First-principles data

DFT-PBEsol gives hexagonal ReB2 (at 1.5 GPa) a volume of 8.9 Å³/atom. As measured, ReB2 (P63/mmc) at ambient pressure has a volume of 9.08 Å³/atom (diffraction).

MACE-MPA-0 (machine-learned potential) predicts that Ge7S3Se4 (#160) (R3m order with 29% unlike pairs) has an elastic constant C44 of 21.80 GPa, a Poisson's ratio (Hill average) of 0.303, a longitudinal speed of sound in a polycrystal of 3.528 km/s, a transverse speed of sound in a polycrystal of 1.875 km/s and an elastic Debye temperature of 221.1 K.

DFT-HSE06 predicts that NaAgSe (#129) has a computed smallest direct gap of 1.075 eV.

DFT-PBEsol gives NaCu3Ru2S6 (C2/m) (+1.12% shear strain between [100] and [010]) a density of states within about 0.4 eV of the Fermi level of 0.520 states/eV per atom.

DFT-r2SCAN gives Ga2Al3N4As (Imm2) a volume of 12.7 Å³/atom.

DFT-PBEsol predicts that Ga3PAs2 (#156) has a volume of 21.8 Å³/atom.

WC predicts that PbRhPAs (#156) has an energy of formation of 0.00 eV/atom.

PBE+D3(BJ) predicts that ordered In0.5Ga0.5Se (#164) (+1.2% biaxial strain in the (0001) plane) has a strain normal to the (0001) plane of -0.722 %.

HSE06@PBE gives B4N3P (#166) (+4.5% shear strain between [1-100] and [11-20]) a computed band gap of 3.42 eV.

revTPSS gives MnCr2S4 (C2/m) (+2.4% uniaxial strain along [010], other dimensions held) a largest spin moment on one atom of 3.920 μB. As measured, unstrained MnCr2S4 (Fd-3m) has an ordered moment of 4.7 μB (powder, for Mn, 4.2 K, neutron diffraction).

DFT (LDA) predicts that PbGeBiAs (#160) (-0.75% biaxial strain in the (10-10) plane) has a density of states within about 0.2 eV of the Fermi level of 0.321 states/eV per atom, a mean Fermi velocity of 10.59 10⁵ m/s, an energy relative to the unstrained cell of 1.009 meV/atom and a mean in-plane stress, positive in tension of -0.861 GPa.

DFT-r2SCAN predicts that GaS (#166) (-2% uniaxial strain along [1-100]) has a computed band gap of 1.82 eV. In the lab, GaS (3-layer polytype, R-3m) shows a band gap of 2.55 eV (film, room-temperature photoluminescence).

DFT-PBE gives CsCl-type TiCu (started as P4/mmm) a density of 6.360 g/cm³, a mean distance to the nearest neighbour of 2.663 Å, a lattice constant a of 3.075 Å and a shortest distance from Cu to another atom of 2.663 Å. As measured, TiCu (amorphous) has a density of 6.25 g/cm³.

DFT-PBE gives CdGa2O4 spinel (remark: doubtful) a hole mass (harmonic mean over directions) of 1.393 m_e.

DFT-PBEsol predicts that FeCoPdRh (#47) has a density of 10.56 g/cm³, a mean distance to the nearest neighbour of 2.604 Å, a lattice constant a of 3.612 Å, a lattice constant b of 3.751 Å, a lattice constant c of 3.760 Å and a mean distance from the Rh site to its 12 nearest neighbours of 2.622 Å.

DFT-PBEsol predicts that ordered AlP0.5Sb0.5 (#160) (remark: without LO-TO splitting) has a top optical phonon of 418 cm-1.